Calculated properties

Formula	Space group	Case	Theory	Remark	Result	experiment
Al3GaN4	Pm-3m	-	PBEsol	-	static dielectric constant 23	-
WZ AlAs	-	neutral native Al interstitial (Al(i)), 48-atom cell	PBEsol	-	calculated widest gap near the Fermi level 0.894 eV; calculated gap between filled and empty levels 0.000 eV	undoped AlAs (cubic, F-43m): band gap 2.16 eV (indirect)
SnSiO4(010) surface	Cmmm	9.7 Å film	SevenNet-0 (machine-learned potential)	-	surface energy 1.1 J/m²	-
indium gallium nitride InGa3N4	P3m1	-	LDA	-	calculated widest gap near the Fermi level 0.702 eV; calculated gap between filled and empty levels 0.702 eV	In0.25Ga0.75N (alloy, wurtzite, P63mc): band gap 2.71 eV (film, spectroscopic ellipsometry)
LuIn3 intermetallic	Pm-3m	(111) surface plane, 5.2 Å film	PBEsol	-	work function 3.7 eV	-
SnGeSb2Te2Se3	Cm	-	HSE06	doubtful: it includes the strain energy of another functional's geometry	energy of mixing from SnGeSb2Te5 and SnGeSb2Se5 in the Cm structure 2.723 meV/atom	-
MoSeTe	R3m	2D form, 2 layers	rSCAN	doubtful	electron affinity 4.8 eV	-
ruthenium boride Ru2B3	P6_3/mmc	neutral B vacancy (VB) (3-fold site), 40-atom cell	PBE	-	mean outward shift of the defect site's first shell of neighbours -0.073 Å; largest shift of a host atom 0.074 Å	-
RbK3Bi8 intermetallic	P-4m2	-	PBEsol	-	density 7.359 g/cm³; mean distance to the nearest neighbour 3.449 Å; lattice constant a 6.550 Å; lattice constant c 9.860 Å; mean distance from K to its 16 nearest neighbours 3.963 Å; mean distance from Rb to its 16 nearest neighbours 3.979 Å	-
ScGaIn2O6	R3	-	PBE	doubtful	hole mass (harmonic mean over directions) 2.961 m_e	-
orthorhombic CuSe2(100) surface	-	12.7 Å film	PBE	-	work function 5.0 eV	-
aluminum gallium nitride AlGaN2	P3m1	(11-20) surface plane, 7.9 Å film	PBE	-	electron affinity 3.5 eV	-
tungsten molybdenum silicide WMoSi4	P2	Ta atom occupying a Mo lattice site (TaMo) (site 1 of 2), 1 in 6	optB88-vdW	-	calculated gap between filled and empty levels 0.000 eV	-
In3PSb2	P3m1	neutral Sb vacancy (VSb) (site 1 of 2), 24-atom cell, from the pure elements	MACE-MPA-0 (machine-learned potential)	-	formation energy 1.7 eV	-
LiSrSb	Pnma	(010) surface, 7.1 Å film	LDA	-	electron affinity 2.4 eV	-
BaSrGa3Al intermetallic	P3m1	Na atom occupying a Sr lattice site (NaSr), 1 in 4	PBEsol	-	substitution energy 1.4 eV	-
scandium indium gallium oxide ScInGa2O6	P-3m1	Pb atom occupying a Ga lattice site (PbGa), 1 in 6	r2SCAN+rVV10	-	substitution energy 4.2 eV	-
Al2CO	P-6m2	P atom occupying a C lattice site (PC), 1 in 8	mBJ	doubtful	calculated widest gap near the Fermi level 0.997 eV	-
MgP2SnS6	C2	2D form, 2 layers	r2SCAN+rVV10	-	mean distance to the nearest neighbour 2.176 Å; height between the outermost atoms 9.937 Å; mean spacing of the layers 6.571 Å	-
Sb4PO4Cl	C2/m	-	MACE-MPA-0 (machine-learned potential)	-	volume 19 Å³ per atom	-
GaAl3P2As2	Pm	Sn atom occupying a Ga lattice site (SnGa), 1 in 4	r2SCAN	-	lattice constant a 6.862 Å; lattice constant b 3.954 Å; lattice constant c 6.855 Å; mean distance from the doped site to its 4 nearest neighbours 2.588 Å; change in volume per atom 1.576 %	-
α-CdSO4	-	-	MACE-MPA-0 (machine-learned potential)	-	volume 13 Å³ per atom	volume 12.12 Å³/atom (diffraction)
Ge6SeTe5	Cm	neutral Te vacancy (VTe) (site 1 of 5), 36-atom cell, from the pure elements	PBEsol	-	formation energy 2.3 eV	-
magnesium titanium oxide MgTiO3	-	neutral Mg on the Ti site (MgTi) in a sheet, 30-atom cell	r2SCAN+D3(BJ)-ATM	doubtful	ionization potential 4.8 eV	-
In3AlP3As	R3m	neutral P vacancy (VP), 32-atom cell	r2SCAN+D3(BJ)	doubtful	net spin moment of the cell 0.927 μB	-
Ni3AgIn8 intermetallic	P422	-	PBEsol	doubtful: it includes the strain energy of another functional's geometry	energy of mixing from AgIn2 and NiIn2 in the I4/mcm structure 19.97 meV/atom	-
tungsten molybdenum nitride WMoN2	P3m1	neutral Mo vacancy (VMo) (site 1 of 2), 32-atom cell, from the pure elements	AM05	doubtful: it includes the strain energy of another functional's geometry	formation energy 0.9 eV	-
TiZrPTe2	-	neutral Te vacancy (VTe) (next to 3 Ti) in a sheet, 35-atom cell	PBE	doubtful	work function 4.9 eV	-
tetragonal perovskite BaTiO3	-	-	PBE	-	volume 14 Å³ per atom	volume 12.81 Å³/atom (298 K, diffraction)
CSi7	P-4m2	neutral C vacancy (VC), 32-atom cell	r2SCAN	-	density of states within about 0.4 eV of the Fermi level 0.074 states/eV per atom	-
indium gallium selenide InGaSe2	R3m	Zn atom occupying a Ga lattice site (ZnGa), 1 in 7	optB88-vdW	doubtful: it includes the strain energy of another functional's geometry	substitution energy 0.5 eV	-
Mg5S4Te	R-3m	neutral Mg vacancy (VMg) (site 3 of 3), 30-atom cell	PBEsol	-	mean outward shift of the defect site's first shell of neighbours 0.082 Å; largest shift of a host atom 0.289 Å	-